Computed values

Calculations on Li2SiS3 in Cc with HSEsol+SOC yield a volume of 19 Å³/atom.
With HSE06 hybrid DFT, we obtain for Ga2Al2In3P7 in Imm2 a volume of 23 Å³/atom.
With DFT (PBEsol), we obtain for BaCaAs2 in P-6m2 a volume of 30 Å³/atom.
Calculations on FeCu5Pt2 in I4/mmm with MACE-MPA-0 (machine-learned potential) (remark: not the ground state) yield a volume of 13 Å³/atom.
Calculations on IrSbTe in P213 with DFT-LDA yield a volume of 21 Å³/atom.
Calculations on Ni3In2Ge in P6/mmm (-1.6% biaxial strain in the (11-20) plane) with DFT (PBEsol) yield a volume of 16 Å³/atom.
With PET-OMAD-S (machine-learned potential), we obtain for Ti3Al in I4/mmm a volume of 16 Å³/atom. As measured, Ti3Al (P63/mmc) has a volume of 16.72 Å³/atom (300 K, diffraction).
Calculations on IrNiCu2Al4 in Pmmm with DFT (PBEsol) yield a volume of 13 Å³/atom.